DFT results

PET-MAD-S 1.6 (machine-learned potential) run on BaLa2O4 (Cmcm), ε_[100] = +1.5%, uniaxial finished: energy relative to the unstrained cell = 2.052 meV/atom, uniaxial stress, positive in tension = 2.338 GPa
r²SCAN+D3(BJ) run on ZrSeTe (P21/m) finished: lattice constant a = 6.586 Å, lattice constant b = 3.891 Å, lattice constant c = 6.735 Å, density = 5.734 g/cm³, mean distance to the nearest neighbour = 2.752 Å, β of the conventional cell = 91.76 °
MS-PBEl run on Cs2H2Te (C2/c), (010) plane strained biaxially by -1% finished: volume = 38.0 Å³/atom
r²SCAN run on Pb6SnS3Se4 (Cm) (remark: doubtful: it includes the strain energy of another functional's geometry) finished: formation energy = -0.63 eV/atom
r²SCAN+rVV10 run on Cr4ZnGa (P4/nmm) (remark: not the ground state; doubtful: the cells may be in different spin or electronic states, so their differences needn't come from the stated change) finished: density of states within about 0.4 eV of the Fermi level = 0.440 states/eV per atom
PET-OMat-S (machine-learned potential) run on Zn6STe5 (P3m1), (10-10) plane strained biaxially by -1.5% finished: volume = 27.5 Å³/atom
HSE run on La2Fe2CoPtB4 (C222), +1.5% uniaxial strain along [001] finished: volume = 14.1 Å³/atom
r²SCAN run on InAlS3 (P63/mmc) (remark: doubtful: it includes the strain energy of another functional's geometry) finished: formation energy = -0.94 eV/atom
rVV10 run on perfluoromethane phase II, at a pressure of 6 GPa finished: volume = 9.8 Å³/atom; vs observed: CF4 (C2/c) at ambient pressure: volume 13.28 Å³/atom (diffraction)
OFR2 run on Al2Ni (I4/mcm) finished: formation energy = -0.47 eV/atom
optB86b-vdW+SOC run on NpMn2Si2 (I4/mmm) finished: density of states within about 0.2 eV of the Fermi level = 1.635 states/eV per atom, largest spin moment on one atom = 2.753 μB, largest orbital moment on one atom, in size = 2.897 μB
GGA-PBEsol run on SbInF6 (R-3) (remark: doubtful: it relaxed to a cell whose proportions differ from the given one's by over 8%) finished: lowest optical phonon at the zone centre (negative if imaginary) = 73.36 cm⁻¹
optB86b-vdW+U+SOC run on TmTlTe2 (R-3m) (remark: not the ground state; doubtful: the run may have ended in a false, metastable or unconverged electronic or spin state) finished: net magnetic moment = 0.44 μB/atom
r²SCAN run on Cs2NaVClF5 (I4mm) finished: formation energy = -2.99 eV/atom
HSE run on In3IrO6 (R-3) finished: computed band gap = 1.23 eV
r²SCAN run on Sr2CdAl7 (P-4m2) finished: density of states within about 0.2 eV of the Fermi level = 0.201 states/eV per atom
MACE-MPA-0 (machine-learned potential) run on CaCuO2 (Cmmm), at a pressure of 4 GPa finished: volume = 11.7 Å³/atom
GGA-PBEsol run on BaZnCu2P2 (P-3m1) finished: density of states within about 0.2 eV of the Fermi level = 0.119 states/eV per atom
LMBJ run on C10H4N2S2 (P-1) finished: computed smallest direct gap = 2.434 eV
GGA-PBEsol run on TaMo (Pm-3m) finished: density = 14.10 g/cm³, mean distance to the nearest neighbour = 2.767 Å, lattice constant a = 3.195 Å, mean distance from the Ta site to its 8 nearest neighbours = 2.767 Å
PET-OMat-S (machine-learned potential) run on In5AlP5Sb (P3m1), ε_[1-100] = +1%, uniaxial finished: energy relative to the unstrained cell = 0.619 meV/atom, uniaxial stress, positive in tension = 0.727 GPa
CHGNet 0.3.0 (machine-learned potential) run on CdSnS (P3m1), (0001) plane strained biaxially by +1.2% finished: energy relative to the unstrained cell = 0.525 meV/atom, mean in-plane stress, positive in tension = 0.274 GPa
HSE run on Zr2AuIn3 (R-3m) finished: density of states within about 0.2 eV of the Fermi level = 0.391 states/eV per atom
MEAM (force field) run on CrNi5 (P4/mmm) finished: elastic constant C44 = 117.1 GPa, Poisson's ratio (Hill average) = 0.307, longitudinal speed of sound in a polycrystal = 5.845 km/s, transverse speed of sound in a polycrystal = 3.086 km/s, elastic Debye temperature = 460.5 K
MEAM (force field) run on CoCu2 (P-3m1), +3% biaxial strain in (0001), no Poisson relaxation finished: energy relative to the unstrained cell = 23.51 meV/atom, mean in-plane stress, positive in tension = 9.868 GPa
MACE-MPA-0 (machine-learned potential) run on Cs2Ba2PAs (P4mm) finished: shear modulus (Hill average) = 6.72 GPa, Young's modulus (Hill average) = 17.13 GPa, elastic constant C11 = 23.77 GPa, elastic constant C12 = 2.12 GPa, elastic constant C13 = 8.31 GPa, elastic constant C33 = 32.78 GPa
r²SCAN-L run on Nb2TaW6 (C2/m) finished: density of states within about 0.2 eV of the Fermi level = 0.427 states/eV per atom
GGA-PBEsol run on PdHgF6 (R-3) finished: lowest optical phonon at the zone centre (negative if imaginary) = 105.5 cm⁻¹, mean electronic relative permittivity = 4.276, long-wavelength refractive index (mean over directions) = 2.068
r²SCAN run on Li4PbP2 (R-3m) finished: volume = 19.1 Å³/atom
PET-OMat-S (machine-learned potential) run on Co6ZrSi4 (P-6m2) finished: shear modulus (Hill average) = 113.7 GPa, Young's modulus (Hill average) = 287.6 GPa, elastic constant C11 = 338.0 GPa, elastic constant C12 = 132.2 GPa, elastic constant C13 = 137.6 GPa, elastic constant C33 = 342.1 GPa
r²SCAN run on SnV4CGe4 (I-4m2), same cell size and shape as SnSi4CGe4 finished: density of states within about 0.2 eV of the Fermi level = 0.755 states/eV per atom, spin polarisation near the Fermi level = 38.21 %, largest spin moment on one atom = 2.372 μB
PET-OMat-S (machine-learned potential) run on TaNb2CN2 (P3m1) finished: bulk modulus = 305 GPa